First-principles data

BaAu2S2 (I41/amd); r2SCANh; theoretical min. direct gap 2.50 eV; theoretical band-gap energy (incl. SOC) 2.42 eV; density 7.30 g/cm³; energy above the lowest-energy combination of other phases -60 meV per atom; vs measured: band gap 2.49 eV
Mn3RuAl4 (Pmma); r²SCAN; maximum magnetic moment on an individual atom 3.21 Bohr magnetons; volume magnetization μ_0M 0.00 T; abs((N_↑ − N_↓)/(N_↑ + N_↓)) at E_F 0.00 %; energetic preference for ferromagnetism over the lowest-lying alternative ordering -23 meV per magnetic atom
L21 Fe2MnSi(110), slab: large; r²SCAN; C adsorption energy (r2SCAN) 1.38 eV; O adsorption energy (r2SCAN) -1.56 eV; E_ads(C) − E_ads(O) (r2SCAN) 2.94 eV
MnCo8(110) (I4/mmm); r²SCAN; specific surface energy 2.33 J/m2
BaCa2RuO5 (Immm), (013) surface; r²SCAN; specific surface energy 1.20 J/m2
spinel ZnGa2O4 (Fd-3m); G0W0 with the Bethe-Salpeter equation (from r2SCAN); lowest direct exciton energy (G0W0+BSE) 5.00 eV; theoretical E_b of the optical-gap exciton 0.23 eV
BaZnS2 (Pnma); r²SCAN; optical dielectric constant calculated with r2SCAN 5.28
Sr12Co6GeSi11O42 (P1); r2SCAN+U; G-modulus 42 GPa; Young's modulus E 110 GPa